Simulation summary

At the r2SCAN meta-GGA level, Cs3Cr2O2F7 (C2/c) shows a net magnetic moment μ of 0.29 μB per atom. According to DFT (PBE), SrSi2 (P4332) (remark: doubtful: so small a gap may close between the k-points) has a calculated VBM–CBM gap of 0.02 eV. When it is measured, the band gap is 0.04 eV (infrared optical conductivity).